{"formula": "Ca3TeO6", "sg": "P2_1/c, #14", "case": "As incorporated on the O sublattice (site 2 of 3), 1 of 24 replaced", "xc": "r²SCAN", "substitutional energy [eV]": 7.09}
{"formula": "Sb2Te3", "sg": "P-3m1, #164", "case": "two-dimensional structure, 1-layer-thick film", "xc": "optB88-vdW", "ionisation energy [eV]": 5.27}
{"formula": "SrGa2S4 (strontium gallium sulfide)", "sg": "Cccm, #66", "case": "K incorporated on the Sr sublattice, 1 of 4 replaced", "xc": "HSE06", "calculated widest gap in the density of states around EF [eV]": 3.722, "calculated E_LUMO − E_HOMO [eV]": 0.000, "experimental value": "undoped SrGa2S4 (orthorhombic, Fddd): band gap 4.4 eV"}
{"formula": "intermetallic Mg4La2NiAu", "sg": "Amm2, #38", "xc": "HSE06", "remark": "doubtful: it includes the strain energy of another functional's geometry", "formation enthalpy [eV/atom]": -0.40}
{"formula": "FeB (iron boride)", "sg": "Pnma, #62", "xc": "LDA", "near-Fermi-level density of states (DOS, window half-width ≈ 0.4 eV) [states/eV per atom]": 0.812, "degree of spin polarisation around EF [%]": -66.55, "highest spin magnetic moment among all atomic sites [Bohr magnetons]": 1.161, "experimental value": "ordered moment 1.1 μB (for Fe, 4 K, magnetisation)"}
{"formula": "ordered SnS0.25Se1.75", "sg": "Cm, #8", "case": "two-dimensional structure, number of layers: 2", "xc": "rVV10", "remark": "doubtful", "ionisation energy [eV]": 6.10}
{"formula": "intermetallic CoPtNi2Al4(110) surface", "sg": "P4mm, #99", "case": "4.1 Å thick film", "xc": "PBEsol+DMFT", "calculated energy gap [eV]": 0.00}
{"formula": "Mg2Ba2Sb2O", "sg": "P6_3/mmc, #194", "case": "neutral Sb vacancy, supercell of 42 atoms", "xc": "WC", "remark": "doubtful", "total spin magnetic moment of the cell [Bohr magnetons]": 0.000, "highest spin magnetic moment among all atomic sites [Bohr magnetons]": 0.000}
{"formula": "Cr2Pt6B (chromium platinum boride)", "sg": "Fm-3m, #225", "case": "(111) surface plane, 4.6 Å thick film", "xc": "optB86b-vdW+SOC", "remark": "doubtful", "near-Fermi-level density of states (DOS, window half-width ≈ 0.2 eV) [states/eV per atom]": 1.101}
{"formula": "Sr2AgCu3As4 (strontium silver copper arsenide)", "sg": "C222, #21", "case": "Li incorporated on the Cu sublattice (4-fold site), 1 of 9 replaced", "xc": "PET-OMat-S (machine-learned potential)", "substitutional energy [eV]": -1.16}
{"formula": "BaLaTi2O6 (barium lanthanum titanium oxide)", "sg": "P4/mmm, #123", "xc": "GGA-PBEsol", "near-Fermi-level density of states (DOS, window half-width ≈ 0.4 eV) [states/eV per atom]": 0.264}
{"formula": "Sb6S4Te5", "sg": "Cm, #8", "case": "two-dimensional structure, number of layers: 2", "xc": "LDA", "electron effective mass m* [mₑ]": 0.14}
{"formula": "Bi2SbTe(11-20) surface", "sg": "R-3m, #166", "case": "9.2 Å thick film", "xc": "GGA-PBEsol", "E_surf [J/m^2]": 0.36}
{"formula": "VMoN (vanadium molybdenum nitride)", "sg": "P4/nmm, #129", "case": "(100) surface plane, 7.2 Å thick film", "xc": "GGA-PBEsol", "near-Fermi-level density of states (DOS, window half-width ≈ 0.2 eV) [states/eV per atom]": 0.782, "degree of spin polarisation around EF [%]": 0.02, "highest spin magnetic moment among all atomic sites [Bohr magnetons]": 0.471}
{"formula": "Sc5AsSe5(100) surface", "sg": "C2/m, #12", "case": "17.1 Å thick film", "xc": "r²SCAN", "mean nearest-neighbour distance [angstrom]": 2.656, "film thickness measured between the outermost atomic centers [angstrom]": 15.77, "separation of the closest pair of atoms [angstrom]": 2.547}
{"formula": "CdO (cadmium oxide)", "case": "slab model of the (101) surface, t ≈ 10 Å, outermost Cd atoms replaced with Mg", "xc": "r²SCAN", "conduction band minimum below the vacuum level [eV]": 4.16}
{"formula": "Ca3FeN3 (calcium iron nitride)", "sg": "Cmcm, #63", "case": "(001) surface plane, 12.4 Å thick film", "xc": "PET-OMat-S (machine-learned potential)", "E_surf [J/m^2]": 0.69}
{"formula": "intermetallic LaPt4Au8", "sg": "I4/mmm, #139", "case": "Ag incorporated on the Pt sublattice, x_Ag = 25%", "xc": "LDA", "near-Fermi-level density of states (DOS, window half-width ≈ 0.4 eV) [states/eV per atom]": 0.357}
{"formula": "KGaPo2", "sg": "I4/mcm", "case": "(101) surface, 8.2 Å film", "xc": "MS1", "ionisation energy [eV]": 4.54}
{"formula": "Sr5InGa5", "sg": "P-6m2", "case": "Ca substituting for Sr (5-fold site), 1 in 15", "xc": "HSE06", "substitutional energy [eV]": -0.09}
{"formula": "Rb2Te5 (rubidium telluride)", "sg": "C2/m, #12", "case": "(110) surface plane, 13.5 Å thick film", "xc": "rMS-RPBEl", "calculated energy gap [eV]": 1.04}
{"formula": "NiCr2TiO6 (nickel chromium titanium oxide)", "sg": "R3, #146", "case": "Bi incorporated on the Ti sublattice, 1 of 4 replaced", "xc": "HSE06", "calculated E_LUMO − E_HOMO [eV]": 1.547, "total spin magnetic moment of the cell [Bohr magnetons]": 15, "highest spin magnetic moment among all atomic sites [Bohr magnetons]": 2.615}
{"formula": "AlSiP3", "sg": "Pnma", "case": "(001) surface, 9.1 Å film", "xc": "r²SCAN", "E_surf [J/m^2]": 0.75}
{"formula": "4Hb-TaS2", "sg": "P63/mmc", "case": "Ni substituting for Ta (site 1 of 2), 8.33% Ni", "xc": "r2SCAN+rVV10", "remark": "doubtful", "total spin magnetic moment of the cell [Bohr magnetons]": 5.407}
{"formula": "Rb2N3I", "sg": "P4/mbm, #127", "case": "Ge incorporated on the N sublattice (5-fold site), 1 of 12 replaced", "xc": "GGA-PBEsol", "total spin magnetic moment of the cell [Bohr magnetons]": 1, "highest spin magnetic moment among all atomic sites [Bohr magnetons]": 0.131}
{"formula": "ordered AlAs0.6Sb0.4", "sg": "Imm2, #44", "xc": "PET-MAD-S 1.6 (machine-learned potential)", "atomic volume [Å^3/atom]": 25.4}
{"formula": "intermetallic Ca6Au5Cu", "sg": "Cmmm, #65", "case": "neutral Au vacancy (site 3 of 3), supercell of 36 atoms", "xc": "r²SCAN", "near-Fermi-level density of states (DOS, window half-width ≈ 0.4 eV) [states/eV per atom]": 0.619}
{"formula": "Pt2Pd7", "sg": "P-62m", "case": "(10-10) surface, 6.6 Å film", "xc": "r2SCAN+SOC", "near-Fermi-level density of states (DOS, window half-width ≈ 0.2 eV) [states/eV per atom]": 1.932}
{"formula": "Ti3Te4 (titanium telluride)", "sg": "C2/m, #12", "case": "(110) surface plane, 7.1 Å thick film", "xc": "GGA-PBEsol", "E_surf [J/m^2]": 0.84}
{"formula": "intermetallic Ti4Pd5Zn", "sg": "P4/mmm, #123", "case": "Li incorporated on the Pd sublattice (site 3 of 3), 1 of 20 replaced", "xc": "r²SCAN", "a [angstrom]": 2.818, "c [angstrom]": 18.93, "average distance from the dopant site to its 12 nearest neighbors [angstrom]": 2.769, "relative change in volume per atom [%]": -0.022}
{"formula": "InAl2P2As", "sg": "I-4m2", "case": "(100) surface, 8.0 Å film", "xc": "GGA-PBEsol", "calculated minimum direct band gap [eV]": 1.657}
{"formula": "MgCdHg2Se4 (magnesium cadmium mercury selenide)", "sg": "I-42m, #121", "case": "Ga incorporated on the Cd sublattice, 1 of 4 replaced", "xc": "GGA-PBEsol", "substitutional energy [eV]": 0.46}